{"formula": "fluorite CaF₂", "case": "[001] axis strained uniaxially by +0.5%", "xc": "PET-MAD-S 1.6 (machine-learned potential)", "energy difference ΔE with respect to the unstrained lattice [meV atom⁻¹]": 0.146, "uniaxial stress (+ tensile, − compressive) [GPa]": 0.671}
{"formula": "BaCu₂Se₂", "sg": "I4/mmm, no. 139", "case": "(001) in-plane biaxial strain of -1.5%", "xc": "PBE", "electron effective mass [m_0]": 0.19}
{"formula": "Hf₄Si₃GeS₄", "sg": "I4̄2m, no. 121", "xc": "PBEsol", "enthalpy of formation [eV per atom]": -1.24}
{"formula": "ZnSe", "sg": "P6₃/mmc, no. 194", "xc": "revPBE", "remark": "doubtful", "N(E) within ~0.2 eV of EF [states/eV per atom]": 0.077}
{"formula": "TiSiC₂", "sg": "P4̄m2, no. 115", "case": "(110) in-plane biaxial strain of -0.8%", "xc": "PBEsol", "bulk elastic modulus [GPa]": 194}
{"formula": "c-BAs", "case": "(001) in-plane biaxial strain of +2.4%", "xc": "PET-OMat-S (machine-learned potential)", "atomic volume [Å³ per atom]": 14.5, "observed": "unstrained BAs (F-43m): volume = 13.63 Å³/atom (diffraction)"}
{"formula": "rutile-type IrO₂", "xc": "LDA", "remark": "without LO-TO splitting", "highest optical phonon frequency at Γ [cm⁻¹]": 796, "observed": "highest zone-centre phonon = 752 cm⁻¹ (rutile, Raman scattering)"}
{"formula": "WVC₂", "sg": "P6̄m2, no. 187", "xc": "r2SCAN", "Debye temperature ΘD from the average sound velocity [K]": 660.9}
{"formula": "Ti₂HfCN₂", "sg": "I4mm, no. 107", "xc": "SevenNet-l3i5 (machine-learned potential)", "enthalpy of formation [eV per atom]": -1.52}
{"formula": "YScP₂O₈", "sg": "I4̄m2, no. 119", "xc": "PET-OMAD-S (machine-learned potential)", "transverse sound velocity vt of the polycrystalline aggregate [km/s]": 4.204, "Debye temperature ΘD from the average sound velocity [K]": 624.1}
{"formula": "ordered CdS₀.₅Se₀.₅", "sg": "P4̄m2, no. 115", "case": "(001) in-plane biaxial strain of -2.4%", "xc": "PBE", "calculated Eg^dir [eV]": 0.668}
{"formula": "face-centered cubic Ir", "case": "(001) in-plane biaxial strain of +1.5%", "xc": "PBE", "atomic volume [Å³ per atom]": 14.7, "observed": "unstrained Ir (Fm-3m): volume = 14.15 Å³/atom (diffraction)"}